Calculations on Sc₁₁Ni₄Al₉ in Cmmm with r2SCAN yield a net spin moment of 0.00 μB per atom. With r2SCAN+U+rVV10, we obtain for Na₂CdMnBr₆ in R3 a net spin moment of 0.00 μB per atom. With r2SCAN, we obtain for AgCuF₆ in P312 a net spin moment of 0.00 μB per atom. Calculations on Sc4CuC2Sb in P-6m2 with r2SCAN yield a net spin moment of 0.10 μB per atom. Calculations on NpHfN₂Te in P2₁/m with r2SCAN yield a net spin moment of 0.00 μB per atom. Calculations on MnNi₁₅Zn₄ in P4/mmm with r2SCAN yield a net spin moment of 0.53 μB per atom. Calculations on NaBaPuCl₆ in P3̄1c with r2SCAN+U yield a net spin moment of 0.56 μB per atom. With r2SCAN, we obtain for Ag₂Mn₂InS₆ in C2/m a net spin moment of 0.64 μB per atom. With r2SCAN, we obtain for V₃CS₃ in P2₁/m a net spin moment of 0.00 μB per atom. Calculations on K₃FeOs₂O₉ in P3̄m1 with r2SCAN+U yield a net spin moment of 0.00 μB per atom. Calculations on ScCo₃Ga₂ in P6/mmm with r2SCAN yield a net spin moment of 0.00 μB per atom. Calculations on KAg₂RuBr₈ in P1̄ with r2SCAN+rVV10 yield a net spin moment of 0.00 μB per atom. Calculations on Ba₂NiTe₄O₁₀Cl₂ in P1̄ with r2SCAN+U yield a net spin moment of 0.00 μB per atom. With r2SCAN, we obtain for NiMn₂Te₄ in C2/m a net spin moment of 0.90 μB per atom. Calculations on RbU₃O₉ in Cmmm with r2SCAN+U yield a net spin moment of 0.00 μB per atom. Calculations on Cr₂TiTe₆ in C2/m with r2SCAN+rVV10 yield a net spin moment of 0.59 μB per atom. With r2SCAN, we obtain for Ni₆CuZn in P6̄m2 a net spin moment of 0.41 μB per atom. With r2SCAN+U, we obtain for CsPb₂MoF₈ in P1̄ a net spin moment of 0.00 μB per atom. Calculations on NaBa₂CeF₈ in I4̄m2 with r2SCAN+U yield a net spin moment of 0.08 μB per atom. With r2SCAN, we obtain for Ni₄Pt₇Al in P1̄ a net spin moment of 0.41 μB per atom. Calculations on RbCoSbCl₆ in P312 with r2SCAN+U+rVV10 yield a net spin moment of 0.33 μB per atom. With r2SCAN+rVV10, we obtain for Tl₃YPu₂Se₆ in C2/m a net spin moment of 0.00 μB per atom. Calculations on TlPuCl6 in R-3 with r2SCAN+rVV10 yield a net spin moment of 0.38 μB per atom. Calculations on Mn₃TeO₈ in Cmc2₁ with r2SCAN+U yield a net spin moment of 0.00 μB per atom. Calculations on Mn6CoIr in Cmmm with r2SCAN yield a net spin moment of 1.06 μB per atom. With r2SCAN, we obtain for CeAgAs2 in P4/nmm a net spin moment of 0.00 μB per atom. In experiments on CeAgAs2 (orthorhombic ordered variant of HfCuSi2 type, Pbcm), the saturation moment per atom is 0.3 μB (single crystal, in a saturating field, 2 K, isothermal magnetisation). With r2SCAN, we obtain for CaMnCuAs₂ in I4̄m2 a net spin moment of 0.80 μB per atom. Calculations on CrNi₁₅Sb₄ in P4/mmm with r2SCAN yield a net spin moment of 0.20 μB per atom. Calculations on CrMnAs in F4̄3m with r2SCAN yield a net spin moment of 0.03 μB per atom. Calculations on PbCrF₄ in I4/mcm with r2SCAN+U yield a net spin moment of 0.67 μB per atom. With r2SCAN, we obtain for La₂FeC₄ in Ibam a net spin moment of 0.00 μB per atom. Calculations on iron uranate in Pca2₁ with r2SCAN+U yield a net spin moment of 0.00 μB per atom.